crystal	space group	system	method	remark	highest phonon wavenumber at q = 0 (without LO–TO splitting) [cm⁻¹]	observed
rhombohedral CoPt₂NiSi₂	R3m, rhombohedral	(0001) in-plane biaxial strain of +1.5%	SevenNet-0 (machine-learned potential)	doubtful: it relaxed to a cell whose proportions differ from the given one's by over 8%; without LO-TO splitting	335	-
orthorhombic Ag₂PbSiS₂Se₂	Fmm2, orthorhombic	-	HSE06 hybrid DFT	without LO-TO splitting	509	-
Au3Ag2Sn	R32	-	PET-OMat-S (machine-learned potential)	without LO-TO splitting	139	-
C49 zirconium disilicide	-	-	PET-OMat-S (machine-learned potential)	without LO-TO splitting	423	-
orthorhombic Cs₃Au₂I	Immm, orthorhombic	-1% [001] uniaxial strain	HSE06 hybrid DFT	without LO-TO splitting	71	-
rhombohedral Ru₂CoAl₄	R3̄m, rhombohedral	+1% [112̄0] uniaxial strain	PET-OMat-S (machine-learned potential)	without LO-TO splitting	341	-
ScMg3AlO6	R3m	-	r2SCAN meta-GGA	without LO-TO splitting	760	-
tetragonal InAlP₂	I4̄2d, tetragonal	(001) in-plane biaxial strain of +3%	HSE06 hybrid DFT	without LO-TO splitting	422	-
Li4ZnN2	R-3m	-	SevenNet-0 (machine-learned potential)	without LO-TO splitting	676	-
hcp nickel	P6₃/mmc, hexagonal	shear strain of +3% between the [11̄00] and [112̄0] directions	CHGNet 0.3.0 (machine-learned potential)	without LO-TO splitting	283	-
orthorhombic BaSr₃H₄As₄	Imm2, orthorhombic	-	HSE06 hybrid DFT	without LO-TO splitting	2268	-
tetragonal Y₃In	P4/mmm, tetragonal	-	DFT-LDA	without LO-TO splitting	156	-
rhombohedral ScInS₂	R3̄m, rhombohedral	-	r2SCAN meta-GGA	without LO-TO splitting	314	-
tetragonal CaTiN₂	P4/nmm, tetragonal	-	r2SCAN meta-GGA	without LO-TO splitting	847	-
hcp Al	P63/mmc	+1.2% shear strain between [1-100] and [0001]	r2SCAN meta-GGA	without LO-TO splitting	339	-
tetragonal Ca₄BiTe₂Br	I4/mmm, tetragonal	at 2 GPa	HSE06 hybrid DFT	without LO-TO splitting	195	-
tetragonal ScInBiO₂	I4mm, tetragonal	(001) in-plane biaxial strain of +1.2%	DFT (PBEsol)	without LO-TO splitting	532	-
orthorhombic Y₂RuPdZn	Imm2, orthorhombic	-	r2SCAN meta-GGA	without LO-TO splitting	222	-
trigonal Cu₂Al₃	P3̄m1, trigonal	shear strain of +1.2% between the [112̄0] and [0001] directions	EAM (force field)	without LO-TO splitting	404	-
cubic IrPdCuAl	F4̄3m, cubic	+1% [110] uniaxial strain	HSE06 hybrid DFT	without LO-TO splitting	296	-
3C-carborundum	-	(111) in-plane biaxial strain of +1%	CAM-B3LYP	without LO-TO splitting	814	unstrained SiC (3C (zinc blende), F-43m): highest zone-centre phonon 797.5 cm⁻¹ (292 K, FTIR reflectance)
tetragonal Ti₃MnFe₂	P4/mmm, tetragonal	-	r2SCAN meta-GGA	without LO-TO splitting	372	-
rhombohedral AuSbF₆	R3̄, rhombohedral	-	DFT (PBEsol)	without LO-TO splitting	575	-
cubic InVO₄ (indium orthovanadate)	F4̄3m, cubic	using the InTaO₄ cell parameters	HSE06 hybrid DFT	without LO-TO splitting	884	unstrained InVO4 (Cmcm): highest zone-centre phonon 918 cm⁻¹ (Raman)
tetragonal Y₂AuZn	P4/mmm, tetragonal	-	MACE-MPA-0 (machine-learned potential)	without LO-TO splitting	139	-
orthorhombic Cs₂PtF₂Br₂	Pmm2, orthorhombic	-	SevenNet-0 (machine-learned potential)	without LO-TO splitting	415	-
cubic Zn₄PbGeO₈	F4̄3m, cubic	-	DFT (PBEsol)	without LO-TO splitting	677	-
hexagonal CsScTe₂	P6₃/mmc, hexagonal	-	HSEsol	without LO-TO splitting	255	-
rhombohedral Lu₂Al₂GaN₅	R3̄m, rhombohedral	-	PBE0	without LO-TO splitting	740	-
Cd6S5Se	P3m1	-	r2SCAN meta-GGA	without LO-TO splitting	294	-
orthorhombic Cd₄HgS₄Te	Imm2, orthorhombic	(001) in-plane biaxial strain of -1%	r2SCAN meta-GGA	without LO-TO splitting	278	-
tetragonal MnNi₅P	P4/mmm, tetragonal	-	PET-OMat-S (machine-learned potential)	without LO-TO splitting	381	-